BaSrTiSe4 (P21/m, #11) / HSE06 / calculated band gap 2.57 eV
BiRhTe (P213, #198) / HSE06 / calculated band gap 0.38 eV
GaVF3 (Pm-3m) / HSE06 / calculated band gap 1.82 eV
Sc4SnAsTe2 (P2/m, #10) / r²SCAN / calculated band gap 0.00 eV
Na(O2)2 (P4/mbm) / HSE06 / calculated band gap 1.39 eV
NaMnPaN3 (C2/m, #12) / HSE06 / calculated band gap 1.40 eV
RbK2IrH6 (Fm-3m) / HSE06 / calculated band gap 4.72 eV
Rb2CaF4 (I4/mmm, #139) / r²SCAN / calculated band gap 6.80 eV
FrCuBr3 (I4/mmm, #139) / HSE06 / calculated band gap 0.45 eV
Hf5MnCo4 (P4/mmm, #123) / r²SCAN / calculated band gap 0.00 eV
SrHfVO5 (C2/c, #15) / HSE06 / calculated band gap 2.42 eV
Y2ScN3 (Immm, #71) / HSE06 / calculated band gap 1.03 eV
ScTaP (Pnma, #62) / r²SCAN / calculated band gap 0.00 eV
La2In5Ge (Pbam) / r²SCAN / calculated band gap 0.00 eV
Cd2AsCl2 (P21/c, #14) / HSE06 / calculated band gap 1.91 eV
La2AuAlSe5 (Cmc21, #36) / HSE06 / calculated band gap 1.78 eV
bornhardtite (tricobalt tetraselenide) / HSE06 / calculated band gap 1.19 eV
ZrVS4 (C2/m, #12) / HSE06 / calculated band gap 0.25 eV
BaNi2(AsO4)2 (R-3, #148) / HSE06 / calculated band gap 4.89 eV
LaInTeO6 (P312, #149) / r²SCAN / calculated band gap 3.60 eV
C14H16N6NiO4S2 (P-1, #2) / HSE06 / calculated band gap 4.00 eV
Cs3NaIrO4 (C2/c, #15) / HSE06 / calculated band gap 2.43 eV
BaMn2FeH8 (P-3, #147) / r²SCAN / calculated band gap 1.72 eV
RbCd(CO3)F (P-6c2, #188) / HSE06 / calculated band gap 5.00 eV; vs measured: band gap = 5.35 eV (optical absorption edge)
Ba2Au4Ga3Si (P-4m2) / r²SCAN / calculated band gap 0.00 eV
CaMn2PuO6 (R3) / r2SCAN+U / calculated band gap 0.00 eV
9R copper / r²SCAN / calculated band gap 0.00 eV; vs measured: Cu (Fm-3m): band gap = 0 eV (a metal, no gap)
CsZnF3 (cesium zinc trifluoride) (P63/mmc, #194) / r²SCAN / calculated band gap 5.70 eV
BaPt2SnSb (P4/nmm, #129) / r²SCAN / calculated band gap 0.00 eV
Cs2TlCaCl5 (P4/mmm, #123) / HSE06 / calculated band gap 4.58 eV
Ra2MgPoO6 (Fm-3m, #225) / HSE06 / calculated band gap 1.79 eV
CsYbI3 (Pnma, #62) / HSE06 / calculated band gap 3.51 eV